{"formula": "Cu", "sg": "Fm-3m", "case": "(001) surface, 7.1 Å film", "experimental value": "bulk Cu (Fm-3m): band gap = 0 eV (a metal, no gap)", "xc": "r2SCAN+rVV10", "calculated bandgap energy [eV]": 0.00}
{"formula": "C40 TaSi₂ (0001) surface", "sg": "P6₂22", "case": "6.6 Å film", "experimental value": "bulk TaSi2 (P6422): band gap = 0 eV (a metal, no gap)", "xc": "LDA", "calculated bandgap energy [eV]": 0.00}
{"formula": "WTi₅C₆ (100) surface", "sg": "C2/m", "case": "19.2 Å film", "xc": "r2SCAN", "calculated bandgap energy [eV]": 0.00}
{"formula": "BiSb₃Se₂Te₄ (010) surface", "sg": "Cm", "case": "8.4 Å film", "xc": "revPBE", "calculated bandgap energy [eV]": 0.79}